## MnSe (P63/mmc, No. 194), +1.5% (10-10) biaxial strain, out-of-plane dimension fixed
MACE-MPA-0 (machine-learned potential) results
remark: without LO-TO splitting
ω_max(Γ): 174 1/cm

## MnSbO3 (R3m, No. 160), (0001) in-plane biaxial strain of -1%
PBEsol results
(0001) out-of-plane strain: 0.745 %

## Au4CeSi2 (Cmmm, No. 65), (100) in-plane biaxial strain of +3%
LDA (VWN) results
net magnetic moment μ: 0.1 Bohr magnetons per atom

## La2CrCo2Ga5 (Ibam)
PBE results
net magnetic moment μ: 0.0 Bohr magnetons per atom

## PtNiAl2 (P4/mmm)
CHGNet 0.3.0 (machine-learned potential) results
lowest optical phonon frequency at Γ (imaginary shown as negative): 86.13 1/cm

## sulvanite Cu3VS4 (P-43m)
PBEsol results
ε(0): 8

## Sn2Ni8ZrBa (Cmmm, No. 65)
PBEsol results
calculated band gap Eg: 0.0 eV

## TaZrSr2O6 (P4/mmm, No. 123)
r²SCAN results
volume: 14 Å³ per atom

## OsS2 (Pa-3), on the lattice of OsSe2
BLYP results
remark: doubtful
average DOS within approximately ±0.4 eV of the Fermi level: 0.276 states/eV per atom

## spinel Cr2CuSe4
SevenNet-l3i5 (machine-learned potential) results
volume: 20 Å³ per atom
expt.: volume = 19.72 Å³/atom (293 K, diffraction)

## zinc blende ZnS (F-43m, No. 216), +2% (001) biaxial strain, out-of-plane dimension fixed
PBE0@PBE results
calculated minimum direct energy gap: 4.032 eV
expt.: unstrained ZnS (sphalerite, F-43m): band gap = 3.54 eV (298 K)

## R8 Ge
PBE results
volume: 22 Å³ per atom
expt.: Ge (Fd-3m): volume = 22.63 Å³/atom (298 K, diffraction)

## Zr2S3Se (P3m1, No. 156)
LDA results
calculated minimum direct energy gap: 0.925 eV

## GaPb2SbO6 (P4/mmm, No. 123), (100) in-plane biaxial strain of -1%
PBE results
unit-cell parameter c: 8.055 Å
ρ_calc: 9.062 g/cm^3
mean nearest-neighbour distance: 2.121 Å
d_min(Ga–first shell): 1.981 Å
distance from gallium to the furthest atom in its first coordination sphere: 2.055 Å
(100) out-of-plane strain: 0.707 %

## Ru5Rh (C2/m), +0.8% biaxial strain in the (001) plane
PBEsol results
volume: 14 Å³ per atom

## NbPbSr2O6 (P4mm, No. 99)
MACE-MPA-0 (machine-learned potential) results
lowest optical phonon frequency at Γ (imaginary shown as negative): -40.97 1/cm

## AlGa2In3N6 (P3m1, No. 156), shear strain of +3% between the [11-20] and [1-100] directions
PBE0@PBE results
calculated minimum direct energy gap: 2.057 eV

## Pt2NiCd (C2/m), -0.5% biaxial strain in the (010) plane
LDA results
distance from platinum to the furthest atom in its first coordination sphere: 2.806 Å
(010) out-of-plane strain: 0.550 %

## Zr3HfS8 (C2/m, No. 12)
PBEsol results
ρ_calc: 5.337 g/cm^3
mean nearest-neighbour distance: 2.532 Å
lattice parameter a: 14.74 Å
length of lattice vector b: 4.691 Å
unit-cell parameter c: 6.384 Å
conventional-cell β: 91.90 deg

## HgMgS2 (R3m, No. 160), (0001) in-plane biaxial strain of -3%
LDA results
volume: 23 Å³ per atom

## Co2TmSi2 (I4/mmm, No. 139)
SCAN results
average DOS within approximately ±0.2 eV of the Fermi level: 0.778 states/eV per atom
DOS spin polarization near EF: -49.89 %
largest single-site spin moment (m_max): 1.759 μ_B

## TiHfPb2O6 (P4mm, No. 99), (001) in-plane biaxial strain of -1%
PBEsol results
direction-averaged hole mass mh (harmonic mean): 0.497 mₑ
elastic strain energy: 2.020 meV/atom
mean biaxial stress (tension positive): -2.313 GPa

## GeBrI, nanosheet, +0.5% in-plane biaxial strain
PW91+SOC results
calculated minimum direct energy gap: 2.550 eV

## SnMg2SiO6 (Cm, No. 8)
mBJ results
remark: doubtful
direction-averaged hole mass mh (harmonic mean): 4.913 mₑ

## Zn5STe4 (R3m, No. 160)
Stillinger-Weber (force field) results
remark: without LO-TO splitting
ω_max(Γ): 399 1/cm

## GaIn2P3 (P3m1, No. 156), (0001) in-plane biaxial strain of +2%
MACE-MPA-0 (machine-learned potential) results
volume: 26 Å³ per atom

## L12 Cu3Pd, (001) in-plane biaxial strain of -1.5%
PBE results
average DOS within approximately ±0.2 eV of the Fermi level: 0.356 states/eV per atom
⟨vF⟩: 7.173 10⁵ m/s

## pyrite-type CdSe2
HSEsol results
calculated band gap Eg: 1.6 eV

## K3SbS4 (Cmc21, No. 36), (001) in-plane biaxial strain of +2%
MACE-MPA-0 (machine-learned potential) results
volume: 32 Å³ per atom
expt.: unstrained K3SbS4 (Cmc21): volume = 29.12 Å³/atom (diffraction)

## Cd2STe (P3m1, No. 156)
PBE+D3 results
GH: 11.55 GPa
polycrystalline Young's modulus (Hill): 32.00 GPa
single-crystal elastic constant C11: 63.75 GPa
single-crystal elastic constant C12: 40.25 GPa
single-crystal elastic constant C13: 34.05 GPa
single-crystal elastic constant C33: 77.12 GPa

## FeCrSiGe (P21)
LDA results
remark: doubtful: it includes the strain energy of another functional's geometry
heat of formation: -0.2 eV atom⁻¹

## Al3BN4 (Pm), at 6 GPa
HSE06@PBE results
calculated minimum direct energy gap: 5.754 eV